First-principles data

When AlGaO3 (R3c, no. 161) is calculated with PBE, the theoretical band-gap energy is 3.6 eV. As measured, AlGaO3 (alloy, R-3c) has a band gap of 6.45 eV (film, XPS energy-loss onset). We ran PBE+U on BeEu3Pd8 (P6_3/mmc, no. 194) and found that its E_form is -0.5 eV per atom. We ran GFN1-xTB (tight binding) on ordered Ge0.125Si0.875 (Pmm2, no. 25) (applied [100]–[010] shear of +4.5%) (remark: doubtful: the gap is so narrow that the bands may be inverted) and found that its CBM effective mass is 0.36 m_e. We ran LDA on ordered W0.25Mo0.75N (P-3m1, no. 164) (+2% strain applied along the [1-100] axis) and found that its mean lateral strain ε_lat is -0.510 %. We ran rev-vdW-DF2 on Pb3GeO4 (Cm, no. 8) (fixed Sn3GeO4 cell) and found that its mean NN distance is 2.149 Å and its mean Pb-site bond distance (CN = 4) is 2.372 Å. When Na2TaNbO6 (Amm2) is calculated with PBEsol (remark: doubtful), the hole effective mass (harmonic mean over directions) is 4.514 m_e. We ran PBEsol on TaP (I41md) (+3.38% shear strain between [100] and [001]) and found that its lowest Γ-point phonon frequency excluding acoustic modes (imaginary reported as negative) is 143.7 cm-1. We ran PBEsol+D3(BJ)-ATM on ordered Ge0.5Si0.5C (P-6m2, no. 187) and found that its CBM effective mass is 0.35 m_e. We ran PBEsol on ordered Ba0.25Ca0.75O (C2/m, no. 12) (fixed SrCa3O4 cell) and found that its theoretical minimum direct energy gap is 2.741 eV. When ordered AlP0.5As0.5 (R3m, no. 160) is calculated with PBE+D3(BJ), the volume per atom is 22 Å3/atom. We ran LDA on AuAg12In3 (Pmmm, no. 47) (ε = +1.6% along [010], all other strain components zero) and found that its electronic DOS in a window of about ±0.4 eV centered on the Fermi energy is 0.298 states/eV per atom. We ran MACE-MPA-0 (machine-learned potential) on Y2Ga3N5 (I4/mmm, no. 139) (fixed Y2Sc3N5 cell) (remark: without LO-TO splitting) and found that its top zone-centre optical mode is 713 cm-1. We ran LDA on MoVSTe3 (P3m1) (remark: doubtful: it includes the strain energy of another functional's geometry) and found that its E_form is -0.5 eV per atom. When Mg2Pb3S4Se (Imm2) is calculated with PBEsol, the volume per atom is 23 Å3/atom. We ran r2SCAN on TiHfCN (P4/mmm, no. 123) ((001) biaxial strain, ε = +0.75%) and found that its volume per atom is 11 Å3/atom. We ran LDA on TiPtSiGe (Pmc21) and found that its electronic DOS in a window of about ±0.2 eV centered on the Fermi energy is 0.587 states/eV per atom. When ordered Ga0.8Al0.2As (I-4, no. 82) is calculated with PET-MAD-S 1.6+D3(BJ) (machine-learned potential) (remark: without LO-TO splitting), the top zone-centre optical mode is 353 cm-1. When Ni (Fm-3m, no. 225) (spins antiparallel between neighbouring (001) planes) is calculated with optB88-vdW, the maximum atom-resolved spin moment is 0.000 Bohr magnetons. Measurements on Ni (Fm-3m) find an ordered moment of 0.6 μB (for Ni, reduced to saturation at 0 K). When Fe3Co2Ni7 (P-4m2, no. 115) ((001) biaxial strain, ε = -1.2%) is calculated with SevenNet-0 (machine-learned potential), the volume per atom is 11 Å3/atom. We ran PBE on PtSi (Pmmn, no. 59) (pressurized to 8 GPa) and found that its a is 3.393 Å, its cell parameter along the b axis is 3.395 Å, its lattice parameter c is 4.953 Å, its mass density is 12.99 g/cm^3, its mean NN distance is 2.422 Å and its mean Pt-site bond distance (CN = 10) is 2.692 Å. Measurements on PtSi (Pnma) at ambient pressure find a density of 12.4 g/cm³ (300 K). We ran CHGNet 0.3.0+D3(BJ) (machine-learned potential) on ordered ZnS0.5Se0.5 (P-4m2, no. 115) ((001) biaxial strain, ε = +1.5%) and found that its lowest Γ-point phonon frequency excluding acoustic modes (imaginary reported as negative) is 90.04 cm-1. We ran GW (G0W0 from PBEsol) on zinc-blende ZnS ((001) biaxial strain, ε = -0.5%) and found that its theoretical band-gap energy is 3.3 eV. When unstrained ZnS (β, F-43m) is measured, the band gap is 3.54 eV (300 K). When Sr2WO5 (C2/m, no. 12) is calculated with r2SCAN (remark: doubtful: it includes the strain energy of another functional's geometry), the E_form is -2.8 eV per atom. We ran PBE on ordered Hf0.4Zr0.6O2 (I4/mmm, no. 139) ((001) biaxial strain, ε = +2.25%) and found that its hole effective mass (harmonic mean over directions) is 0.711 m_e, its strain energy is 19.46 meV atom⁻¹ and its average in-plane normal stress (+ tensile, − compressive) is 12.44 GPa. We ran LAK on ordered SnSe1.25S0.75 (Cm, no. 8) (+2% biaxial strain in (010), no Poisson relaxation) and found that its CBM effective mass is 0.37 m_e. We ran PBE+D3(BJ) on HfZrSnSe6 (P3m1, no. 156) and found that its E_form is -1.0 eV per atom. When D019 Ti3Al is calculated with MACE-MPA-0 (machine-learned potential), the E_form is -0.3 eV per atom. As measured, it has a formation enthalpy of -100.4 kJ/mol (300 K). When Ge2Si3 (R3m) is calculated with Tersoff (force field), the volume per atom is 21 Å3/atom. When ordered MgS0.5Se0.5 (P4/mmm, no. 123) (+1.5% strain applied along the [110] axis) is calculated with r2SCAN, the volume per atom is 19 Å3/atom. We ran PBEsol on rock-salt KBr (Fm-3m, no. 225) and found that its low-frequency dielectric constant is 5. In experiments on it, the static permittivity is 4.78 (NaCl structure). When Nb2W3 (Fmmm, no. 69) ((001) biaxial strain, ε = -3%) is calculated with PBEsol, the volume per atom is 16 Å3/atom. We ran PBE+D3(BJ) on ordered Cd0.4Zn0.6O (R3m, no. 160) ((10-10) biaxial strain, ε = +1.5%) and found that its theoretical band-gap energy is 0.0 eV. When Cd0.4Zn0.6O (alloy, wurtzite, P63mc) is measured, the optical gap is 2.95 eV (direct, electrodeposited polycrystalline film, optical transmission).